DFT results

With r2SCAN, we obtain for hexagonal In2CuCo (No. 191) a unit-cell parameter a of 5.251 Å and a cell length c of 9.014 Å.
Calculations on orthorhombic Bi2CoSc4Zr2 (No. 38) with r2SCAN yield a unit-cell parameter a of 3.797 Å, a unit-cell edge length b of 13.69 Å, a cell length c of 7.692 Å, a ρ of 6.971 g/cm3, a ⟨dNN⟩ of 2.825 Å and an average nearest-neighbor distance around Sc (CN = 2) of 2.699 Å.
With HSE06, we obtain for tetragonal dilithium oxide (No. 136) a unit-cell parameter a of 4.271 Å and a cell length c of 3.052 Å.
With r2SCAN, we obtain for an In-for-Sc substitution (InSc) in monoclinic ScTe2 (No. 12) (1 in 10) (remark: doubtful: the cells may differ in a second way, such as a distortion that only some of them made, so their differences needn't come from the stated change) a unit-cell parameter a of 7.644 Å, a unit-cell edge length b of 14.01 Å, a cell length c of 4.133 Å, an average bond length at the dopant site (8 nearest neighbors) of 3.258 Å and a relative variation of the volume per atom of 4.409 %.
With HSE06, we obtain for monoclinic AlLaCaS4 (No. 11) a unit-cell parameter a of 6.589 Å, a unit-cell edge length b of 6.654 Å, a cell length c of 7.861 Å, a ρ of 3.373 g/cm3, a ⟨dNN⟩ of 2.392 Å and a lattice angle β of the conventional cell of 107.3 deg.
Calculations on CoCuSn2 (P-6m2) with r2SCAN yield a unit-cell parameter a of 4.023 Å and a cell length c of 10.03 Å.
With r2SCAN, we obtain for an As-for-P substitution (AsP) (site 3 of 4) in triclinic PtSi4P4 (No. 1) (6.25% As) a unit-cell parameter a of 5.114 Å, a unit-cell edge length b of 5.966 Å, a cell length c of 6.158 Å, an average bond length at the dopant site (4 nearest neighbors) of 2.422 Å and a relative variation of the volume per atom of 0.883 %.
With r2SCAN, we obtain for a Hf-for-Zr substitution (HfZr) in cubic RhZrBa2O6 (No. 225) (1 in 4) a unit-cell parameter a of 8.179 Å, an average bond length at the dopant site (6 nearest neighbors) of 2.068 Å and a relative variation of the volume per atom of -0.335 %.
Calculations on tetragonal Cu3SmBa2O6 (No. 123) with PBEsol yield a unit-cell parameter a of 3.838 Å, a cell length c of 11.86 Å, a ρ of 6.766 g/cm3, a ⟨dNN⟩ of 2.071 Å and a minimum atomic pair distance r_min of 1.785 Å. In the lab, it shows a = 3.884, c = 11.829 Å (tetragonal, after reduction and catalytic use, oxygen content estimated from cell, X-ray diffraction).
With r2SCAN, we obtain for a Sb-for-Si substitution (SbSi) (site 1 of 3) in orthorhombic ZnPt3Ca2Si4 (No. 21) (1 in 12) a unit-cell parameter a of 5.909 Å, a unit-cell edge length b of 5.938 Å, a cell length c of 10.16 Å, an average bond length at the dopant site (4 nearest neighbors) of 2.597 Å and a relative variation of the volume per atom of 2.412 %.
Calculations on LaCu2Zn2 (I4/mmm) with r2SCAN yield a unit-cell parameter a of 4.095 Å and a cell length c of 10.80 Å.
With r2SCAN, we obtain for Zn substituting for Al (site 2 of 2) in V12Al3Ge (Pmmm) (1 in 6) a unit-cell parameter a of 4.706 Å, a unit-cell edge length b of 4.748 Å, a cell length c of 9.683 Å, an average bond length at the dopant site (12 nearest neighbors) of 2.681 Å and a relative variation of the volume per atom of -0.336 %.
Calculations on orthorhombic BiAlO4 (No. 65) with r2SCAN yield a unit-cell parameter a of 6.465 Å, a unit-cell edge length b of 6.554 Å, a cell length c of 3.160 Å, a ρ of 7.440 g/cm3, a ⟨dNN⟩ of 1.943 Å and a minimum atomic pair distance r_min of 1.889 Å.
Calculations on a Gd-for-Ti substitution (GdTi) in L12 Pt3Ti (1 in 8) with PBEsol yield a unit-cell parameter a of 3.923 Å, an average bond length at the dopant site (12 nearest neighbors) of 2.852 Å and a relative variation of the volume per atom of 1.807 %.
Calculations on a Ga-for-Ge substitution (GaGe) (next to 6 Hf and 3 Pd) in trigonal PdHfGe (No. 157) (1 in 9) with r2SCAN yield a unit-cell parameter a of 6.763 Å, a cell length c of 3.830 Å, an average bond length at the dopant site (9 nearest neighbors) of 2.706 Å and a relative variation of the volume per atom of 0.057 %.
With PBEsol, we obtain for trigonal potassium germanium fluoride (No. 164) a unit-cell parameter a of 5.629 Å, a cell length c of 4.645 Å, a ρ of 3.450 g/cm3, a ⟨dNN⟩ of 2.046 Å and an average nearest-neighbor distance around K (CN = 12) of 2.872 Å. When it is measured, a = 5.62, c = 4.65 Å (Debye-Scherrer X-ray powder diffraction) and the density is 3.32 g/cm³.